Task: estimate the HSE06 result for Ba4SiGeO8 [Pmn21, No. 31] (P = 8 GPa).
Answer: V/N 15.1 Å³/atom

Task: estimate the r2SCAN result for cadmium oxide [Fm-3m, No. 225] (-2.4% uniaxial deformation along [001], cell otherwise fixed).
Answer: total energy per atom referenced to zero strain 5.687 meV/atom and uniaxial stress (tension positive) -6.124 GPa

Q: What does SevenNet-0 (machine-learned potential) give for SnSi2 [P3m1, No. 156] ((0001) plane strained biaxially by +1.2%)?
A: The V/N is 25.1 Å³/atom.

Task: estimate the PBEsol result for ScNi4Cu [F-43m, No. 216] (P = 2 GPa).
Answer: DOS near EF (about ±0.2 eV) 1.026 states/eV per atom

Q: What does PBEsol+SOC give for TaMoIr2 [I-4m2, No. 119] (at the lattice parameters of TaFeIr2)?
A: The DOS near EF (about ±0.2 eV) is 0.811 states/eV per atom.

Q: What does PBEsol give for ZrPdNiSi2 [I-4m2, No. 119]?
A: The ΔHf is -0.86 eV/atom.

Q: What does r2SCAN give for YLuVAsO8 [I-4m2, No. 119]?
A: The ρ is 5.538 g cm⁻³, the mean NN distance is 1.793 Å, the lattice parameter along the a axis is 7.045 Å, the lattice constant c is 6.256 Å, the mean nearest-neighbour (NN) distance of yttrium for a coordination number of 8 is 2.347 Å and the mean nearest-neighbour (NN) distance of lutetium for a coordination number of 8 is 2.338 Å.

Task: estimate the r2SCAN result for rock-salt indium arsenide [Fm-3m, No. 225] (remark: without LO-TO splitting).
Answer: ω_max(Γ) 115 cm-1
In the lab, InAs (F-43m) shows a highest zone-centre phonon of 217 cm⁻¹ (at room temperature, by Raman scattering).

Q: What does rev-vdW-DF2 give for L11 PtPd [R-3m, No. 166]?
A: The DOS near EF (about ±0.2 eV) is 1.947 states/eV per atom and the average Fermi velocity is 3.394 10⁵ m/s.

Task: estimate the PBEsol result for 9R copper.
Answer: (ρλ)_ab 6.668 10⁻¹⁶ Ω m², product of resistivity and electron mean free path along the c direction 7.076 10⁻¹⁶ Ω m² and energy relative to the face-centred cubic (fcc) structure 3.65 meV/atom

Task: estimate the HSE06 result for LaAuO3 [R-3c, No. 167].
Answer: V/N 13.8 Å³/atom
Experiment gives LaAuO3 (Pbcm) a volume of 15.02 Å³/atom (diffraction).

Q: What does r2SCAN give for K2Li2ThO4 [C2/m, No. 12] ((001) plane strained biaxially by -1.5%)?
A: The V/N is 15.5 Å³/atom.

Task: estimate the PBEsol result for Gd3KNa2S6 [C2/m, No. 12].
Answer: bulk modulus 46 GPa

Task: estimate the PBEsol result for NaIrTe2 [P-3m1, No. 164] (remark: doubtful).
Answer: static dielectric constant κ 18.7

Task: estimate the revTPSS result for Y2HfC3 [I4/mmm, No. 139].
Answer: V/N 14.8 Å³/atom

Q: What does PBEsol give for Li4BaSb2 [R-3m, No. 166]?
A: The lowest optical-branch frequency at the BZ center (negative for an imaginary mode) is 61.42 cm-1.